Simulation summary

Within GW (G0W0 from PBE), orthorhombic ordered Sn₀.₁₂₅Si₀.₈₇₅ (Pmm2, orthorhombic) (at 2 gigapascals) (remark: doubtful: the step to a band edge, which was taken from another method's bands, may not hold here) is found to have a calculated direct band gap of 0.788 eV.
Within hybrid DFT (HSE06), trigonal elemental selenium (P3₁21, trigonal) (biaxially strained by -2.25% in the (0001) plane) is found to have a calculated direct band gap of 0.901 eV. Measurements on unstrained Se (P3221) find a smallest direct gap of 1.95 eV (at an unstated temperature).
Within hybrid DFT (HSE06), trigonal ordered MoSe₀.₅Te₁.₅ (P3m1, trigonal) is found to have a calculated direct band gap of 1.316 eV.
cubic Sc₄ZnMgN₄F₄ (F4̄3m, cubic) was studied in DFT (r2SCAN), where its calculated direct band gap equals 2.304 eV.
tetragonal lead(II) titanate (P4mm, tetragonal) (at 8 gigapascals) was studied in PBE0, where its calculated direct band gap equals 3.727 eV.
high-temperature clinoenstatite (magnesium metasilicate) (+3% biaxial (001) strain at constant perpendicular cell length) was studied in r2SCAN+rVV10, where its calculated direct band gap equals 5.312 eV. Experiment gives unstrained MgSiO3 (enstatite, Pbca) a band gap of 8.8 eV (300 K, normal-incidence specular reflectance).
Within DFT (r2SCAN), rhombohedral Sn₂ZnCdO₆ (R3, rhombohedral) (-1% [112̄0] uniaxial strain) is found to have a calculated direct band gap of 2.002 eV.
trigonal ZnMg₂O₃ (P3̄m1, trigonal) (+1.6% [11̄00] uniaxial strain) was studied in DFT (r2SCAN), where its calculated direct band gap equals 3.872 eV.
Within DFT (LDA), Mg8S3Se3Te2 (P3m1) is found to have a calculated direct band gap of 1.311 eV.
Within DFT (LDA), cubic TlO₄Cl (F4̄3m, cubic) (+3% biaxial (001) strain at constant perpendicular cell length) is found to have a calculated direct band gap of 4.217 eV.
rhombohedral ordered Ge₀.₂₅Si₀.₇₅ (R3m, rhombohedral) (biaxially strained by +3% in the (0001) plane) was studied in GW (G0W0 from PBE), where its calculated direct band gap equals 0.880 eV.
monoclinic RuTiO₃ (Cc, monoclinic) was studied in r2SCANh, where its calculated direct band gap equals 1.657 eV.
monoclinic Sn₂Mg₂GeO₈ (C2/m, monoclinic) was studied in PBE0@PBE, where its calculated direct band gap equals 4.357 eV.
monoclinic GaTlSeTe (Cm, monoclinic) was studied in rev-vdW-DF2 (remark: doubtful: the gap is so narrow that the bands may be crossed or inverted), where its calculated direct band gap equals 0.238 eV.
A sheet of ZrHfS₂Se₂ (biaxial in-plane strain ε = -1.5%) was studied in PBE0@PBE, where its calculated direct band gap equals 2.124 eV.
Within DFT (PBE), tetragonal lanthanum copper oxytelluride (P4/nmm, tetragonal) (+2.25% shear, axes [110] and [001]) is found to have a calculated direct band gap of 1.258 eV. In the lab, unstrained LaCuOTe (P4/nmm) shows a band gap of 2.4 eV (powder, optical measurement).